{"formula": "cubic Sc6Ga2O", "sg": "Fm-3m, No. 225", "xc": "PBEsol", "energy of formation [eV per atom]": -1.03}
{"formula": "trigonal Zr3S2Te4", "sg": "P3m1, No. 156", "xc": "rVV10", "energy of formation [eV per atom]": -1.12}
{"formula": "cubic SnSi7C8", "sg": "F-43m, No. 216", "xc": "vdW-DF2", "energy of formation [eV per atom]": -0.05}
{"formula": "BePbSb2", "sg": "I-42d", "xc": "PET-OMAD-S (machine-learned potential)", "energy of formation [eV per atom]": 0.14}
{"formula": "trigonal TiNb2Au9", "sg": "P-3m1, No. 164", "xc": "PBEsol", "energy of formation [eV per atom]": 0.09}
{"formula": "trigonal HfZrO", "sg": "P3m1, No. 156", "xc": "MACE-MPA-0 (machine-learned potential)", "energy of formation [eV per atom]": -1.79}
{"formula": "tetragonal Ag5Cu3", "sg": "P4/mmm, No. 123", "xc": "r2SCAN+D4", "energy of formation [eV per atom]": 0.05}
{"formula": "Pd3In", "sg": "Pmmn", "measured": "Pd3In (I4/mmm): formation enthalpy = -212.6 kJ/mol, or -0.5509 eV/atom (powder, 320 K, liquid-tin solution calorimetry)", "xc": "BLYP", "remark": "doubtful: it includes the strain energy of another functional's geometry", "energy of formation [eV per atom]": -0.32}
{"formula": "monoclinic InSeO3F", "sg": "P2_1/m, No. 11", "xc": "LDA", "energy of formation [eV per atom]": -1.52}
{"formula": "LaAuZn2Sn", "sg": "I4mm", "xc": "LAK", "remark": "doubtful: it includes the strain energy of another functional's geometry", "energy of formation [eV per atom]": -0.52}
{"formula": "Y2N", "sg": "P-3m1", "xc": "r2SCAN", "energy of formation [eV per atom]": -1.20}
{"formula": "Mg3Pt2Au", "sg": "P4/mmm", "xc": "HSE06", "energy of formation [eV per atom]": -0.84}
{"formula": "tetragonal TiTaAu", "sg": "P4/nmm, No. 129", "xc": "PBEsol", "energy of formation [eV per atom]": -0.31}
{"formula": "rhombohedral Li4MgN2", "sg": "R-3m, No. 166", "xc": "r2SCAN", "remark": "doubtful", "energy of formation [eV per atom]": -0.44}
{"formula": "Ni2ScGe2", "sg": "I4/mmm", "xc": "AM05", "energy of formation [eV per atom]": -0.64}
{"formula": "hexagonal VSi2", "measured": "formation enthalpy = -125.6 kJ/mol (hexagonal)", "xc": "AM05", "remark": "doubtful: it includes the strain energy of another functional's geometry", "energy of formation [eV per atom]": -0.65}
{"formula": "hexagonal Ru3Ni", "sg": "P-6m2, No. 187", "xc": "LDA", "energy of formation [eV per atom]": 0.07}
{"formula": "hexagonal Cd2MnO3", "sg": "P6_3mc, No. 186", "xc": "SOGGA", "remark": "not the ground state", "energy of formation [eV per atom]": -1.03}
{"formula": "TiMoSSe3", "sg": "P3m1", "xc": "vdW-DF3-opt2", "energy of formation [eV per atom]": -0.94}
{"formula": "orthorhombic Sr2ZnSbBi", "sg": "Pmmn, No. 59", "xc": "PBEsol", "energy of formation [eV per atom]": -0.77}
{"formula": "cubic BaCoIn3", "sg": "Pm-3m, No. 221", "xc": "SOGGA", "energy of formation [eV per atom]": -0.28}
{"formula": "Cd4ZnGa", "sg": "P4/mmm", "xc": "TM", "energy of formation [eV per atom]": 0.06}
{"formula": "orthorhombic Ga5P4Sb", "sg": "Imm2, No. 44", "xc": "PBEsol", "energy of formation [eV per atom]": -0.32}
{"formula": "orthorhombic OsPd5", "sg": "Cmmm, No. 65", "xc": "HSE06", "energy of formation [eV per atom]": 0.19}
{"formula": "cubic Sc2GaAl", "sg": "Fm-3m, No. 225", "xc": "RPA@r2SCAN", "energy of formation [eV per atom]": -0.51}
{"formula": "hexagonal HfTa2Ti3N6", "sg": "P-6m2, No. 187", "xc": "r2SCAN", "energy of formation [eV per atom]": -1.63}
{"formula": "tetragonal Cs2TeCl4I2", "sg": "I4/mmm, No. 139", "xc": "LDA", "remark": "doubtful: it includes the strain energy of another functional's geometry", "energy of formation [eV per atom]": -1.37}
{"formula": "tetragonal IrNiSn4", "sg": "P4/mmm, No. 123", "xc": "r2SCAN+rVV10", "energy of formation [eV per atom]": -0.24}
{"formula": "rhombohedral InAl3PSb3", "sg": "R3m, No. 160", "xc": "HSE06", "energy of formation [eV per atom]": -0.31}
{"formula": "rhombohedral HfW2C2", "sg": "R-3m, No. 166", "xc": "rVV10", "remark": "doubtful: it includes the strain energy of another functional's geometry", "energy of formation [eV per atom]": -0.35}
{"formula": "monoclinic Mg2Si2PSb3", "sg": "C2, No. 5", "xc": "PBEsol", "energy of formation [eV per atom]": -0.10}
{"formula": "Heusler NbRu2Ga", "xc": "HSE06", "energy of formation [eV per atom]": -0.78}